DFT results

crystal, symmetry, system, theory, remark, result, experiment
tetragonal ScHf2TaO8, "I-4, no. 82", -, GGA-PBE, -, mean electron effective mass 1.75 electron masses, -
tetragonal ordered PbTi0.5Zr0.5O3, "P4/mmm, no. 123", -, DFT-LDA, -, formation energy -2.86 eV per atom, -
trigonal Ru3Ir, "P-3m1, no. 164", -2% (11-20) biaxial strain, r2SCAN meta-GGA, -, calculated band gap 0.00 eV, -
rhombohedral BiIn2SbTe6, "R3m, no. 160", -, revTPSS, doubtful: it includes the strain energy of another functional's geometry, formation energy -0.21 eV per atom, -
Mn6RuPtN2, P4/mmm, +1% biaxial strain in the (110) plane, GGA-PBE, doubtful, net magnetic moment 1.21 μB per atom, -
trigonal PbCdSSe, "P3m1, no. 156", -, PET-MAD-S 1.6 (machine-learned potential), -, formation energy -0.61 eV per atom, -
MgSiO3 ilmenite, -, -, rigid-ion Morse (force field), -, volume 9.3 Å³ per atom, volume = 8.75 Å³/atom (diffraction)
C16 Zr2Ni, "I4/mcm, no. 140", +3% (100) biaxial strain, GGA-PBEsol, -, calculated band gap 0.00 eV, "unstrained Zr2Ni (I4/mcm): band gap = 0 eV (a metal, no gap)"
rhombohedral Pb2Cd2SnTe5, "R3m, no. 160", "under biaxial strain of +1.5% in the (0001) plane, other dimensions fixed", GGA-PBEsol, -, "energy relative to the unstrained cell 4.143 meV/atom; mean in-plane stress, positive in tension 1.519 GPa", -
hexagonal Mn4CAs2, "P-62m, no. 189", -, GGA-PBE, -, lattice constant a 9.694 Å; lattice constant c 3.142 Å, -
tetragonal Ba2InNbO6, "P4/mmm, no. 123", +3% (001) biaxial strain, GGA-PBEsol, -, volume 14.8 Å³ per atom, -
PbSrSn2O6, P4/mmm, -, GGA-PBE, -, density 7.485 g/cm³; mean distance to the nearest neighbour 2.224 Å; lattice constant a 4.115 Å; lattice constant c 8.231 Å; shortest distance from Pb to another atom 2.910 Å, -